Calculated properties

Hf$_4$TiSnSi$_2$O$_{16}$ (P$\bar{4}$m2) by LDA → polycrystalline shear wave velocity 3.159 km/s, θ$_D$ from elastic constants 471.0 K
Zr$_2$Nb$_3$CN$_4$ (Cm) by vdW-DF2 → DOS near E$_F$ (about ±0.4 eV) 0.361 states/eV per atom
barium lanthanum tantalum oxide (Ba$_2$LaTaO$_6$) (C2/m), (010) facet, 12.1 Å thin film by PBEsol → mean nearest-neighbor separation 2.145 Å, height difference between the highest and lowest nuclei in the film 11.25 Å, shortest interatomic distance 1.858 Å
vanadium tungsten silicide (VW$_2$Si$_6$) (C2/m), (010) facet, 4.5 Å thin film by PBEsol → surface energy σ 2.41 J/m²
manganese oxide (Mn$_5$O$_8$) (C2/m) by r²SCAN (remark: doubtful: this method may have relaxed the cell to another structure than the given one) → maximum atom-resolved spin moment 3.777 μ_B [measured: ordered moment = 2.4 μB (for Mn, 9 K, neutron powder diffraction)]
Ga$_3$AsP$_2$ (Cc) by r²SCAN → formation energy from the elements -0.50 eV per atom
MoSSe (Cm) by rev-vdW-DF2 → electron effective mass m* 0.63 m0
platinum palladium telluride (PtPdTe$_4$) (P2$_1$/c), (001) facet, 9.9 Å thin film by PBE → surface energy σ 0.31 J/m²
calcium vanadium tantalum oxide (Ca$_2$VTaO$_6$) (P4/mmm) by PBE → density ρ 5.514 g/cc, mean nearest-neighbor separation 2.133 Å, unit-cell edge length a 5.582 Å, lattice parameter c 3.944 Å, average bond length from Ca to its 12 closest atoms 2.790 Å
HfGeSi4N8 (Pm) by LDA (remark: doubtful: the cell and its end members may not have kept one structure) → ΔE$_{mix}$ vs. Pm GeSi$_2$N$_4$ and Pm HfSi$_2$N$_4$ 23.25 meV per atom
ordered Hg$_{0.8}$Zn$_{0.2}$Se (R3m), (11$\bar{2}$0) facet, 8.5 Å thin film by PBEsol → surface energy σ 0.19 J/m²
Ni-Sn compound Ni$_3$Sn$_4$ (C2/m), (110) facet, 3.8 Å thin film by LDA → DOS near E$_F$ (about ±0.2 eV) 0.740 states/eV per atom
V$_2$PAsS$_6$ (Cm), 2D sheet, 1-layer by PBE+D3(BJ) (remark: doubtful) → E$_{vac}$ − E$_F$ 4.93 eV
ordered ThSe$_{1.5}$S$_{1.5}$ (Pm) by r2SCAN+D3(BJ) → average nearest-neighbor distance for selenium atoms 2.469 Å, average nearest-neighbor distance for sulfur atoms 2.457 Å
HfGeZrTiO$_8$ (Pm) by r²SCAN (remark: doubtful: it includes the strain energy of another functional's geometry) → ΔE$_{mix}$ vs. P2/m Hf$_2$ZrTiO$_8$ and P2/m Ge$_2$ZrTiO$_8$ 11.07 meV per atom
niobium(IV) carbide (P6$_3$/mmc) by MACE-MPA-0 (machine-learned potential) → volume 11.3 Å³/atom [measured: NbC (Fm-3m): volume = 11.16 Å³/atom (diffraction)]
Ti-Hg-Sn compound Ti$_2$HgSn (Pmmm), (110) facet, 7.3 Å thin film by PBEsol → surface energy σ 1.25 J/m²
Hf$_3$C$_2$N (Immm), (001) facet, 4.8 Å thin film by SevenNet-0 (machine-learned potential) → surface energy σ 3.49 J/m²
TiNb$_2$CN$_2$ (Imm2), (010) facet, 4.3 Å thin film by PBEsol → mean nearest-neighbor separation 2.109 Å, height difference between the highest and lowest nuclei in the film 2.382 Å, shortest interatomic distance 2.065 Å
CdSiO3 (R32) by AM05 → formation energy from the elements -1.82 eV per atom [measured: CdSiO3 (phase not stated): formation enthalpy = -284.5 kcal/mol (298 K)]
Pb$_4$GeSeTe$_4$ (R3m), (11$\bar{2}$0) facet, 6.6 Å thin film by PBEsol → conduction band minimum below the vacuum level 4.15 eV
ordered RuGe$_{0.5}$Si$_{0.5}$ (P2$_1$), (001) facet, 14.3 Å thin film by PBEsol → E$_{vac}$ − E$_F$ 4.63 eV
BiSbSTe$_2$, lead atom occupying a bismuth lattice site in a sheet, 1 in every 4 substituted by HSE06 → calculated largest spacing between adjacent energy levels near the Fermi level 0.934 eV, calculated energy of the lowest unoccupied state relative to the highest occupied state 0.000 eV
W, (001) film, about 14 Å thick by LDA → unit-cell edge length a 3.143 Å, mean nearest-neighbor separation 2.665 Å, geometric thickness (center to center of the outermost atoms) 12.16 Å